| formula | symmetry | case | theory | V/N [A^3/atom] | expt. |
|---|---|---|---|---|---|
| cubic ordered BeSe0.75S0.25 | P-43m | - | PET-OMAD-S (machine-learned potential) | 16.2 | - |
| L21 ZrNi2Al | - | - | SCAN | 13.9 | - |
| In5Sn | R32 | - | vdW-DF-cx | 26.9 | - |
| rhombohedral barium nitride hydride | R-3m | -1% isotropic strain within the (0001) plane | PBEsol | 22.9 | unstrained Ba2NH (R-3m): volume = 23.97 Å³/atom (293 K, diffraction) |
| tetragonal potassium dichloroargentate | P4/mmm | - | PBEsol | 24.5 | - |
| trigonal AgAu | P3m1 | - | PBEsol | 16.8 | - |
| zinc blende silicon carbide | - | - | PET-MAD-S 1.6 (machine-learned potential) | 10.3 | volume = 10.35 Å³/atom (diffraction) |
| BaBi3 | Pm-3m | - | optB88-vdW | 35.6 | - |